Q: What does B3LYP give for A15 IrCr3?
A: The energy of formation is 0.01 eV/atom.

Task: estimate the r2SCAN result for fcc calcium in Fm-3m.
Answer: bulk modulus 18 GPa
In experiments on Ca (Fm-3m), the bulk modulus is 18.3 GPa (fcc).

Q: What does r²SCAN0 give for phosphorus pentaselenide in P21/c (on the r2SCAN+rVV10 structure)?
A: The calculated least direct gap is 2.82 eV.

Task: estimate the rev-vdW-DF2 result for hexagonal rhenium diboride.
Answer: volume 9.1 Å³/atom
As measured, it has a volume of 9.08 Å³/atom (diffraction).

Task: estimate the RPBE result for rhodium(III) oxide in R-3c.
Answer: lattice constant a 5.214 Å and lattice constant c 14.162 Å
In experiments on Rh2O3 (R-3c), a = 5.108, c = 13.87 Å (corundum, low-temperature modification).

Task: estimate the r²SCAN, corrected for spin-orbit coupling result for double perovskite barium nickel tungstate.
Answer: calculated band gap 2.98 eV
Experiment gives it a band gap of 3.2 eV (powder, UV-visible diffuse reflectance).

Q: What does HSE06, corrected for spin-orbit coupling give for KAg2SbS3 in P-1?
A: The energy of formation is -0.53 eV/atom.

Task: estimate the r²SCANh result for Ba3Tb2P4S16 in Pbcn (on the r2SCAN structure) (remark: 4f levels left out).
Answer: calculated band gap 3.36 eV

Q: What does LDA give for spinel ZnFe2O4 in Fd-3m (remark: without LO-TO splitting)?
A: The top optical phonon is 711 cm-1.
Measurements on ZnFe2O4 (Fd-3m) find a highest zone-centre phonon of 647 cm⁻¹ (spinel, 300 K, Raman spectroscopy).

Task: estimate the revPBE result for GdMnO3 in Pnma.
Answer: net moment 0.60 μB/atom

Q: What does LDA give for Ti4CdCu3O12 in Im-3?
A: The spin moment of Cu is 0.49 μB.

Task: estimate the BEEF-vdW result for tetragonal lead tungstate.
Answer: bulk modulus 61 GPa
Experiment gives it a bulk modulus of 66 GPa (powder, equation of state fitted to measured pressure-volume data).

Task: estimate the r²SCAN+D4 result for Ru4LaP12 in Im-3.
Answer: volume 15.4 Å³/atom

Q: What does PBE give for huntite-type YAB?
A: The energy of formation is -2.81 eV/atom.

Task: estimate the BEEF-vdW result for Rh2Si in Pnma.
Answer: net moment 0.00 μB/atom

Task: estimate the r²SCANh result for rock salt cesium hydride.
Answer: calculated least direct gap 3.26 eV
Experimentally, it has a band gap of 4.4 eV (at zero pressure).

Task: estimate the PBEsol-1/2 result for Nb3CuO8 in P21/c (on the r2SCAN structure).
Answer: calculated least direct gap 1.87 eV
When Nb3CuO8 (P21/c) is measured, the smallest direct gap is 1.45 eV (powder, optical absorption edge).

Task: estimate the r2SCAN result for GdPd in Cmcm.
Answer: net moment 3.71 μB/atom

Q: What does HSE06 give for lithium tungstate-I?
A: The lattice constant a is 14.404 Å and the lattice constant c is 9.598 Å.
In experiments on it, a = 14.376, c = 9.616 Å (powder X-ray diffraction).

Q: What does B3LYP give for spinel CoCr2O4 in Fd-3m?
A: The static permittivity is 10.5.

Task: estimate the r2SCAN result for Ga3Rh in P42/mnm.
Answer: volume 17.3 Å³/atom
Measurements on Ga3Rh (Cmc21) find a volume of 15.56 Å³/atom (diffraction).

Task: estimate the MS2 result for Au2Zr in I4/mmm.
Answer: spin moment of Zr 0.11 μB

Q: What does r²SCAN0 give for bismuth telluroiodide in P3m1?
A: The volume is 39.9 Å³/atom.

Q: What does PBEsol give for KF in Fm-3m (remark: of the electrons alone, at long wavelengths)?
A: The refractive index is 1.42 and the birefringence is 0.000.
Measurements on KF (Fm-3m) find a refractive index of 1.355 (extrapolated to infinite wavelength).